According to MACE-MPA-0 (machine-learned potential), triclinic Sc8Te5S3Se2 (P1, No. 1) has a compression modulus of 49 GPa.
At the MACE-MPA-0 (machine-learned potential) level, rock-salt ZnSe shows a compression modulus of 71 GPa. As measured, ZnSe (F-43m) has a bulk modulus of 61.8 GPa.
According to DFT-PBEsol, ZrTi3Pd12 (P-3m1) has a compression modulus of 204 GPa.
At the SevenNet-0 (machine-learned potential) level, YAP (YAlO3) shows a compression modulus of 186 GPa. As measured, it has a bulk modulus of 192 GPa (isothermal equation of state from diffraction to 8.8 GPa).
At the DFT-r2SCAN level, MgLi2SiSe4 (I-42m) shows a compression modulus of 39 GPa.
According to PET-MAD-S 1.6 (machine-learned potential), FrK2Ag2AuBi2 (C2/m) has a compression modulus of 19 GPa.
At the PET-MAD-S 1.6 (machine-learned potential) level, Ca4Mg6Zn3In (P1) shows a compression modulus of 33 GPa.
According to PET-OMat-S (machine-learned potential), hexagonal Hf2Fe3Sn (P63/mmc, No. 194) has a compression modulus of 128 GPa.